| compound | symmetry | theory | result | measured |
|---|---|---|---|---|
| triclinic copper(II) tungstate | P-1 | DFT (r2SCAN) | lattice constant a 4.720 Å; b-axis lattice constant 4.874 Å; lattice constant c 5.874 Å; lattice angle α 87.78 °; beta 82.03 °; γ 86.96 ° | a = 4.709, b = 5.845, c = 4.884 Å (triclinic cuproscheelite, powder x-ray diffraction, on the paper's own axes) |
| AlB2-type chromium diboride | - | AM05 | compressional wave velocity vp 9.58 km/s; transverse sound velocity 5.58 km/s; Debye temp. 947 K | Debye temperature = 690 K (calorimetric, low temperature, acoustic modes only convention, low-temperature heat capacity) |
| Ti3AlC2 | P63/mmc | AM05 | elastic stiffness constant C33 310 GPa; elastic stiffness constant C44 127 GPa; elastic stiffness constant C66 148 GPa | - |
| bismuth zinc oxyborate | Pba2 | DFT-LDA | lattice constant a 10.668 Å; b-axis lattice constant 10.816 Å; lattice constant c 4.846 Å | a = 10.823, b = 11.016, c = 4.884 Å (293 K, diffraction, on the paper's own axes) |